compound; space group; system; method; volume per atom [Å³/atom]; lab value
cerium lanthanum tantalum sulfide CeLaTa₂S₂; P4mm; -; MS2; 24; -
ZrSnSi₄C₂Ge₄; Pmm2; 2 + 2 superlattice; SevenNet-0 (machine-learned potential); 19; -
Th₂SiGeTe₂; P4/mmm; 1 + 1 superlattice; GGA-PBEsol; 26; -
bismuth scandium oxide; R3c; -; GGA-PBE; 14; BiScO3 (C2): volume = 13.73 Å³/atom (diffraction)
In₂Al₂PAs₃; R3m; -; GGA-PBE; 26; -
HfZrS₂TeSe; P3m1; 4 + 4 superlattice; PBE+D3(BJ); 24; -
iridium platinum cobalt silicide IrPtCo₂Si₄; Pm; 1 + 1 superlattice; MACE-MPA-0 (machine-learned potential); 13; -
chromium molybdenum nitride CrMoN₂; P3m1; 4 + 4 superlattice; DFT-LDA; 9; -
CdMg3S4; Cm; -; r²SCAN; 23; -
GaAlSiO; P3m1; -; GGA-PBE; 19; -
intermetallic WRu₂Co; P6̄m2; -; GGA-PBE; 14; -
K₂ClBr; R3̄m; -; DFT-LDA; 30; -
vacancy-ordered double perovskite cesium chlorostannate; Fm3̄m; -; r²SCAN; 32; volume = 30.77 Å³/atom (diffraction)
HfTiSi₂C₄; P3m1; 2 + 2 superlattice; MACE-MPA-0+D3(BJ) (machine-learned potential); 12; -
sodium gold arsenide Na₂AuAs; Cmcm; -; PET-OMAD-S (machine-learned potential); 22; -
disodium metasilicate; Cmc2₁; -; MACE-MPA-0 (machine-learned potential); 13; volume = 12.58 Å³/atom (diffraction)